First-principles data

Calculations on MoB (I41/amd) (-2.4% biaxial strain in the (001) plane, other dimensions held) with DFT (LDA) (remark: doubtful) yield an energy difference ΔE with respect to the unstrained lattice of 31.81 meV per atom.
Calculations on In2GaAlAs4 (R3m) with DFT-r2SCAN yield a mean atomic volume of 25.6 Å³/atom.
With DFT-PBE, we obtain for Li2SnWO6 (R3) (remark: doubtful) a hole effective mass (harmonic mean over directions) of 3.577 mₑ.
With CHGNet 0.3.0 (machine-learned potential), we obtain for MgCd2ZnO4 (R3m) a mean atomic volume of 14.7 Å³/atom.
With PBE+D3(BJ), we obtain for WMo2VS8 (P3m1) (-1.5% biaxial strain in the (0001) plane) an a of 3.101 Å, a lattice parameter c of 24.03 Å, a density of 5.670 g cm⁻³, an average nearest-neighbor distance of 2.376 Å, a shortest W–neighbor distance in the first coordination shell of 2.396 Å and a longest center-to-vertex distance in the W coordination polyhedron of 2.397 Å.
With DFT-PBE, we obtain for LiRuCd2 (Fm-3m) a calculated band gap of 0.00 eV.
Calculations on WMo3N4 (P-6m2) with LAK (remark: doubtful: it includes the strain energy of another functional's geometry) yield a relative energy E_rel (reference: Fmm2 ordering) of -0.522 meV per atom.
Calculations on LiNbO3 (C2/m) (uniaxial [010] strain of +1%, laterally clamped) with DFT-PBEsol yield an average nearest-neighbor distance of 1.965 Å, a shortest Li–neighbor distance in the first coordination shell of 2.027 Å and a longest center-to-vertex distance in the Li coordination polyhedron of 2.082 Å.
Calculations on Zn2SeTe (P3m1) with DFT-PBEsol yield a compression modulus of 56 GPa.
With PBEsol+U, we obtain for Cu2GaAlO4 (P-3m1) a mean atomic volume of 10.6 Å³/atom.
Calculations on CuH4CoO4 (P-1) with DFT-HSE06 yield a net spin moment of 0.40 μB per atom.
With revPBE, we obtain for IrCoNiSi6 (Imm2) a DOS within ~0.2 eV of EF of 0.255 states/eV per atom.
With DFT-PBEsol, we obtain for alpha-MoSi2 (P = 16 GPa) a relative change in volume ΔV/V0 of -6.152 %.
With DFT-PBE, we obtain for WC (P63mc) (+3.6% biaxial strain in the (0001) plane) a mean atomic volume of 12.7 Å³/atom. When unstrained WC (P-6m2) is measured, the volume is 10.38 Å³/atom (300 K, diffraction).
Calculations on Na2LiClBr2 (P3m1) (-3% biaxial strain in the (0001) plane, other dimensions held) with DFT-PBE yield an average nearest-neighbor distance of 2.780 Å, a shortest Cl–neighbor distance in the first coordination shell of 2.673 Å and a longest center-to-vertex distance in the Cl coordination polyhedron of 2.799 Å.
Calculations on Zn3SSe2 (I-4m2) with SevenNet-0 (machine-learned potential) (remark: without LO-TO splitting) yield a highest phonon wavenumber at q = 0 (without LO–TO splitting) of 263 cm⁻¹.